PBEsol+SOC run on RuAgCu2 (space group P2/m, #10), at the lattice parameters of NiAgCu2 finished: density of states within about 0.2 eV of the Fermi level = 0.663 states/eV per atom
GGA-PBEsol run on YPdSi (space group P63/mmc, #194) finished: formation energy = -0.99 eV/atom
r²SCAN run on ThMn2Si2 (space group I4/mmm, #139), parallel spins (remark: doubtful) finished: volume = 16.7 Å³/atom; vs expt.: ThMn2Si2 (I4/mmm): volume = 16.70 Å³/atom (diffraction)
DFT-LDA run on SnCd2S2Se (space group I4mm, #107), +1.5% equibiaxial strain in (110), other strain components zero finished: density of states within about 0.2 eV of the Fermi level = 0.167 states/eV per atom
r²SCAN run on MgSc2SiN4 (space group I-42m, #121) finished: mean electron effective mass = 0.85 m_e
GGA-PBEsol run on LaYAl2O6 (space group R32, #155) finished: calculated band gap = 4.52 eV
rVV10 run on C20H12I2N4O4 (space group Cc, #9) (remark: without LO-TO splitting) finished: highest zone-center phonon frequency = 3151 cm-1
PET-OMat-S (machine-learned potential) run on CaPdIn4 (space group Cmcm, #63) finished: volume = 24.4 Å³/atom
mTASK run on laughing gas (space group Pnma, #62) (remark: doubtful: the result may have an error that comes from the set-up or the analysis) finished: mean electron effective mass = 6.10 m_e
PET-OMat-S (machine-learned potential) run on Cs4Au2SbP (space group Amm2) finished: lowest optical phonon at the zone centre (negative if imaginary) = 18.58 cm⁻¹
r²SCAN run on BaSrMgGa2As4 (space group Cm, #8) finished: formation energy = -0.86 eV/atom
LAK run on calcium orthotellurate (space group R-3, #148) finished: volume = 13.5 Å³/atom
DFT-LDA run on Ba2Ni2Pd2Sb3 (space group I-4m2, #119), at the lattice parameters of Ba2Pt2Pd2Sb3 finished: density of states within about 0.2 eV of the Fermi level = 0.652 states/eV per atom
WC run on Zr5Rh4Co (space group P4/mmm, #123), at the lattice parameters of Ti5Rh4Co finished: density of states within about 0.2 eV of the Fermi level = 0.849 states/eV per atom
r²SCAN run on CsRbNbCl4Br2 (space group I-4m2), -1.5% uniaxial strain along [001] finished: volume = 31.1 Å³/atom
r²SCAN run on Ba3Ge2Si2 (space group Immm, #71), at p = 1.5 GPa finished: density of states within about 0.2 eV of the Fermi level = 0.491 states/eV per atom